First-principles data

At the r2SCAN level, BiMn2O5 (Pbam) shows an a-axis length of 7.538 Å, a lattice parameter b of 8.557 Å and a lattice constant c of 5.736 Å. As measured, it has a = 7.54, b = 8.534, c = 5.766 Å (diffraction, on the paper's own axes). According to AM05, LiCaAlF6 (P-31c) has an atomic volume of 11.8 Å³/atom. Experiment gives LiCaAlF6 (P-31c) a volume of 11.57 Å³/atom (diffraction). According to r2SCAN, rutile SnO2 (P42/mnm) has a high-frequency dielectric constant of 4.12. When it is measured, the electronic permittivity is 4 (rutile, directional average). According to revPBE, cesium manganese bromide (P63/mmc) has a calculated band gap of 2.44 eV. According to HLE17, alpha-tellurium dioxide (P41212) (on the r2SCAN structure) has a calculated band gap of 3.48 eV. When it is measured, the optical gap is 3.69 eV (from a Tauc plot for an indirect gap, at room temperature, by diffuse reflectance, on a powder). According to PBE+D3, EuBa2SbO6 (Fm-3m) has a heat of formation of -2.57 eV atom⁻¹. According to PBE0, rock-salt holmium nitride has an atomic volume of 14.3 Å³/atom. Experimentally, HoN (Fm-3m) has a volume of 14.44 Å³/atom (diffraction). At the PBEsol, harmonic, on the crystal relaxed again in that level, scheelite-type BaWO4 (I41/a) shows an ω_max(Γ) with LO-TO splitting of 920 1/cm. According to vdW-DF3-opt2, celestine (strontium sulfate) has an atomic volume of 12.8 Å³/atom. Measurements on SrSO4 (Pnma) find a volume of 12.78 Å³/atom (diffraction). According to rVV10, D019 CdMg3 has a longitudinal acoustic velocity (vL) of 4.35 km/s, a shear-wave speed of 2.34 km/s and a TD of 278 K. In the lab, CdMg3 (P63/mmc) shows a Debye temperature of 290 K (measured at about half the Debye temperature). According to B3LYP, ureyite (CrNaSi2O6) has an a-axis length of 9.683 Å, a lattice parameter b of 8.780 Å, a lattice constant c of 5.331 Å and an angle between the a and c axes of 108.15 degrees. In experiments on it, a = 9.579, b = 8.722, c = 5.267 Å (single crystal, 297 K, single-crystal X-ray diffraction, on the paper's own axes). According to r2SCAN+rVV10, hexagonal cerium(III) oxide has a spin magnetic moment of Ce of 0.89 μ_B. At the rVV10 level, CuAl2O4 (Fd-3m) shows a calculated band gap of 0.00 eV. At the PBE+D3 level, cubic cobalt(II,III) oxide (remark: D3 may have made this false) shows a spin magnetic moment of Co of 2.10 μ_B. Experimentally, it has an ordered moment of 3.26 μB (spinel, powder, for Co, 4.2 K, neutron diffraction). According to BLYP, half-Heusler CoHfSb has an elastic stiffness constant C33 of 234 GPa, an elastic stiffness constant C44 of 63.0 GPa and an elastic stiffness constant C66 of 63.0 GPa. At the optB88-vdW level, GdIr2 (Fd-3m) shows a total magnetic moment per atom of 2.34 μB/atom. When it is measured, the saturation moment per atom is 2.28 μB (cubic Laves).